GGA-PBEsol run on GeSi5 (Imm2, orthorhombic), under 4 GPa pressure finished: lowest optical phonon frequency at Γ (imaginary shown as negative) = 105.5 cm-1, direction-averaged lattice contribution to the thermal conductivity at 300 K = 52.73 W/(m K), average κ_L at 300 K (isotopically pure) = 57.17 W/(m K)
HSE run on TaCr2Mn (F-43m) (remark: without LO-TO splitting) finished: top zone-centre optical mode = 311 cm-1
PET-OMat-S (machine-learned potential) run on InCoSc2 (P4/mmm, tetragonal), (100) plane strained biaxially by -1.5%, remaining dimensions unchanged finished: lowest optical phonon frequency at Γ (imaginary shown as negative) = 111.4 cm-1
r²SCAN run on CaBaS2 (R-3m, rhombohedral), biaxially strained by -0.8% in the (0001) plane finished: lowest optical phonon frequency at Γ (imaginary shown as negative) = 107.4 cm-1
GW (G₀W₀@HSE06) run on LaBaCl5 (C2/c, monoclinic) finished: calculated minimum direct band gap = 6.948 eV
optB88-vdW run on Mn2Ga2S5 (P-3m1) (remark: not the ground state) finished: spin polarization P close to the Fermi level = 17.31 %, largest atomic spin magnetic moment = 4.344 Bohr magnetons
LDA run on MoMnFeAl (P4mm), +3.6% biaxial strain in the (100) plane finished: calculated band gap = 0.00 eV
AM05 run on SnCoMn2 (F-43m, cubic), biaxially strained by +2% in the (111) plane finished: electronic density of states near the Fermi level (within about 0.2 eV) = 1.214 states/eV per atom, avg. Fermi velocity v_F = 2.226 10⁵ m/s
HSE run on Mn4Co3Fe (Im-3m, cubic) finished: magnetization M = 2.94 μB/atom
MACE-MPA-0 (machine-learned potential) run on BiMgAsO4 (Cm, monoclinic) finished: maximum zone-centre vibrational frequency of the computational cell = 649.5 cm-1
r2SCAN+D3(BJ) run on In2ScAg3Te6 (C2, monoclinic) finished: calculated minimum direct band gap = 0.867 eV
M08-HX run on MgS2 (Pa-3, cubic) finished: calculated minimum direct band gap = 6.200 eV
GGA-PBEsol run on Mo2NbCN2 (Amm2, orthorhombic) finished: B_0 = 366 GPa
r²SCAN run on Sr4SeTe3 (Cmmm) finished: formation energy from the elements = -2.11 eV atom⁻¹
r2SCAN+rVV10 run on Sn2S3 (C2/m) finished: volume per atom = 23.1 Å³/atom; vs expt.: Sn2S3 (Pnma): volume 23.34 Å³/atom (diffraction)
r²SCAN run on Be2Al2Si2P5N (P1), -3.6% uniaxial strain along [100] finished: first-shell N bond distance (max.) = 2.008 Å, mean transverse normal strain = 0.742 %
HSE06+D3(BJ) run on Bi3GaSe6 (R3m) finished: formation energy from the elements = -0.42 eV atom⁻¹
r²SCAN run on SnGaAl3Sb2Te (Cm, monoclinic) finished: orientationally averaged effective hole mass (harmonic average) = 0.196 m_e, maximum zone-centre vibrational frequency of the computational cell = 333.9 cm-1, ΔH_mix relative to Ga4SnSb2Te (I-42m) and Al4SnSb2Te (I-42m) = 0.691 meV atom⁻¹
HSE run on AuZr2Hf (P4/mmm, tetragonal) finished: volume per atom = 21.4 Å³/atom
r²SCAN run on lithium orthoantimonate (P-43n, cubic) finished: B_0 = 63 GPa
r²SCAN run on Al3InAs4 (P-43m) finished: calculated band gap = 1.87 eV
HSE run on ScLa3O (Pm-3m, cubic) finished: electronic density of states near the Fermi level (within about 0.4 eV) = 0.754 states/eV per atom
r²SCAN run on Al4InAs4Sb (R3m, rhombohedral) finished: mass density = 4.246 g/cm^3, average nearest-neighbour interatomic distance = 2.485 Å, unit-cell edge length a = 4.144 Å, cell length c = 50.80 Å, average distance from the As site to its 4 nearest neighbors = 2.513 Å
r²SCAN run on In2La3 (Immm, orthorhombic), biaxially strained by -2.4% in the (010) plane finished: volume per atom = 31.2 Å³/atom
GGA-PBEsol run on layered hexagonal MoMgN2, +2% strain applied along the [0001] axis finished: lowest optical phonon frequency at Γ (imaginary shown as negative) = 115.6 cm-1, direction-averaged lattice contribution to the thermal conductivity at 300 K = 50.15 W/(m K), κ_L (⊥ c, 300 K) = 62.52 W/(m K), lattice thermal conductivity κ_L along c at 300 K = 25.43 W/(m K), average κ_L at 300 K (isotopically pure) = 60.37 W/(m K)
GGA-PBEsol run on CdHgSTe (Pmm2), -0.8% biaxial strain in the (001) plane (remark: without LO-TO splitting) finished: top zone-centre optical mode = 259 cm-1
HSE run on CdSr2PAs (P2_1/m, monoclinic) finished: volume per atom = 28.6 Å³/atom
GGA-PBEsol run on MoTa2N3 (R32, rhombohedral), +1% strain applied along the [0001] axis finished: volume per atom = 10.4 Å³/atom
HSE03 run on platinum diantimonide (Fm-3m, cubic) finished: calculated band gap = 0.00 eV; vs expt.: PtSb2 (Pa-3): band gap 0.11 eV (single crystal, thermal gap, resistivity)
vdW-DF2 run on scandium oxide bromide (C2/m, monoclinic) finished: calculated band gap = 2.87 eV
HSE run on Bi3Cs3Te2SSe3 (Cm, monoclinic) finished: formation energy from the elements = -0.76 eV atom⁻¹
r2SCAN+SOC run on NbV2Si2 (P4/mbm, tetragonal) finished: electronic density of states near the Fermi level (within about 0.2 eV) = 0.748 states/eV per atom